First-principles data

We ran r2SCAN on ordered MgSn0.5Ge0.5N2 [Pc] and found that its bulk modulus is 146 GPa.
We ran GW (G0W0 from HSE06) on MgGa2HfN4 [I-42m] and found that its theoretical band gap is 4.0 eV.
When wurtzite gallium arsenide is calculated with r2SCAN, the magnetic moment is 0.0 μB per atom.
When Mg3Rh2Cu [Cmmm] is calculated with r2SCAN, the shear modulus is 60 GPa and the Young's modulus is 153 GPa.
We ran r2SCAN on the (31-1) surface of LiAgF4 [C2/c] and found that its surface energy is 0.3 J/m².
When Sr3Cu2Sc2O5S2 [I4/mmm] is calculated with r2SCAN, the shear modulus is 50 GPa and the Young's modulus is 128 GPa.
We ran PBEsol on HgCo2S4 [Fd-3m] (compare: mixture) and found that its volume in PBEsol is 16.51 Å³ per atom and its formation energy in PBEsol is -0.429 eV per atom.
We ran HSE06 on MgBeSi2Sb4 [I-4] and found that its theoretical band gap is 1.1 eV.
When aluminium sulfide [Cc] is calculated with r2SCAN+rVV10, the magnetic moment is 0.0 μB per atom.
We ran r2SCAN on CuAl8 [I4/mmm] and found that its shear modulus is 43 GPa and its Young's modulus is 113 GPa.
When InNbS2 [P-6m2] is calculated with r2SCAN, the formation energy is -1.1 eV per atom.
We ran r2SCAN+rVV10 on the (401) surface of Sb2TeSe2 [C2/m] and found that its surface energy is 0.2 J/m².
When Hf2ZnB2 [Cmmm] is calculated with r2SCAN, the density is 11.36 g/cm³, the energy above competing phases is -11 meV/atom, the cohesive energy is 6.09 eV/atom and the states at Fermi level is 0.19 per eV per atom.
When CsVN2 [Fd-3m] is calculated with r2SCAN, the volume is 18 Å³ per atom.
When 6H-barium ruthenate [P6_3/mmc] is calculated with r2SCAN, the formation energy is -2.0 eV per atom.
When thorium monotelluride [Pm-3m] is calculated with r2SCAN+rVV10, the volume is 28 Å³ per atom. Experiment gives it a volume of 28.27 Å³/atom (diffraction).
When the (0001) surface of Y5Ir3 [P6_3/mcm] (a different cut) is calculated with r2SCAN, the surface energy is 1.0 J/m².
We ran r2SCAN on the (101) surface of TiMn2Ga5 [I4/mmm] and found that its work function is 4.4 eV.
When the (010) surface of Cd2ZnSe3 [Imm2] is calculated with r2SCAN+rVV10, the surface energy is 0.5 J/m².
We ran r2SCAN on the (100) surface of half-Heusler ZrNiPb (nonmagnetic calculation) and found that its surface energy is 1.8 J/m².
When Ca4As2S [I-42d] is calculated with r2SCAN+rVV10, the magnetic moment is 0.0 μB per atom.
We ran HSE06 on Ni5O6 [C2/m] and found that its theoretical least direct gap is 2.20 eV, its density is 6.15 g/cm³ and its energy above competing phases is 76 meV/atom.
When O1-nickel dioxide is calculated with G0W0 from r2SCAN, before the exciton, the theoretical band gap by G0W0, before the exciton is 1.89 eV.
We ran r2SCAN+rVV10 on the (010) surface of CdSbP [C2] and found that its surface energy is 0.6 J/m².
When the (112) surface of Mn2Fe5Al [I4/mmm] is calculated with r2SCAN, the surface energy is 2.3 J/m².
We ran r2SCAN on the (001) surface of Ti2NbAl5 [I4/mmm] and found that its surface energy is 1.8 J/m².
When YP5 [P21/m] is calculated with r2SCAN, the bulk modulus is 70 GPa.
When TiVGaC [P6_3mc] is calculated with r2SCAN, the density is 5.96 g/cm³, the energy above competing phases is -1 meV/atom, the cohesive energy is 5.67 eV/atom and the states at Fermi level is 0.37 per eV per atom.
We ran r2SCAN on the (001) surface of MnNi2 [I4_1/amd] and found that its surface energy is 2.1 J/m².
We ran r2SCAN on Mn6FeGaN2 [Fm-3m] and found that its bulk modulus is 136 GPa.
When CsTe4 [P2_1/c] is calculated with diffusion Monte Carlo on cohesion (with LDA's fixed nodes), the cohesive energy by diffusion Monte Carlo is 2.486 eV per atom.
We ran r2SCAN on the (0001) surface of Fe5Si [P-3m1] and found that its surface energy is 2.5 J/m².